SnSiC2 (P3m1, no. 156)
functional: PBE
shear sound speed (polycrystalline): 4.740 km/s
Θ_D (elastic): 653.7 K

CaF2 (calcium difluoride) (P42/mnm, no. 136), under biaxial strain of +3.6% in the (001) plane
functional: HSE06@PBE
theoretical min. direct gap: 8.833 eV
measured: unstrained CaF2 (fluorite, Fm-3m): smallest direct gap = 11.7 eV (single crystal, Γ15-Γ1 interband transition, above exciton peak, reflection spectra)

LuFe6Ge3Si3 (P-6m2), +2.4% uniaxial strain along [0001]
functional: vdW-DF-C09
magnetization M: 0.60 μ_B/atom

YLaAl2Si2 (Imm2, no. 44)
functional: PBE
density ρ: 4.326 g/cm³
mean nearest-neighbor separation: 2.676 Å
lattice constant a: 4.215 Å
b-axis lattice constant: 4.226 Å
c-axis length: 14.57 Å
avg. NN distance at the Y site (12 neighbors): 3.210 Å

InAl3O6 (R3, no. 146)
functional: PBE
average electron effective mass: 0.36 m₀

marcasite-type nickel diarsenide, biaxially strained by +2.4% in the (001) plane, cell otherwise fixed
functional: PBEsol
N(E) within ~0.2 eV of E_F: 0.426 states/eV per atom
E_strain: 16.00 meV/atom
average in-plane normal stress (+ tensile, − compressive): 6.483 GPa

PtS2 (platinum(IV) sulfide), two-dimensional crystal
functional: PBEsol
theoretical min. direct gap: 1.891 eV

CaNi2Ga9 (P6/mmm, no. 191)
functional: PBE
largest atomic spin magnetic moment: 0.000 Bohr magnetons

Ni8GeSi7 (Cm, no. 8), under biaxial strain of +0.8% in the (001) plane
functional: GFN1-xTB (tight binding)
remark: doubtful: it relaxed to a cell whose proportions differ from the given one's by over 8%
mean atomic volume: 14.0 Å³ per atom

Li2TaNbO6 (R-3, no. 148), ε_[11-20] = +3%, uniaxial
functional: PBE
mean lateral strain ε_lat: -0.597 %

Al4Cr3Sn6 (Ama2, no. 40)
functional: PBE
largest atomic spin magnetic moment: 2.590 Bohr magnetons

Zn3SeTe2 (I-4m2), +2.4% uniaxial strain along [001], other dimensions held
functional: PBEsol
hole eff. mass (directional harmonic avg.): 0.174 m₀
E_strain: 3.401 meV/atom
uniaxial stress (+ tensile, − compressive): 1.736 GPa

Hf5C5O2 (C2/m, no. 12)
functional: SevenNet-0 (machine-learned potential)
mean atomic volume: 12.1 Å³ per atom

β-BiI (C2/m), +3.6% biaxial strain in the (100) plane, other dimensions held
functional: r2SCAN+D3(BJ)
average electron effective mass: 0.20 m₀
measured: BiI (C2/m): electron mass = 0.15 m_e (2.6e+18 carriers per cm³, in the basal plane, Shubnikov-de Haas cyclotron mass)

perovskite potassium tantalum oxide, under biaxial strain of +0.8% in the (111) plane
functional: PBE
remark: doubtful
hole eff. mass (directional harmonic avg.): 1.461 m₀

In (I4/mmm)
functional: PBE
mean atomic volume: 27.5 Å³ per atom
measured: volume = 25.49 Å³/atom (diffraction)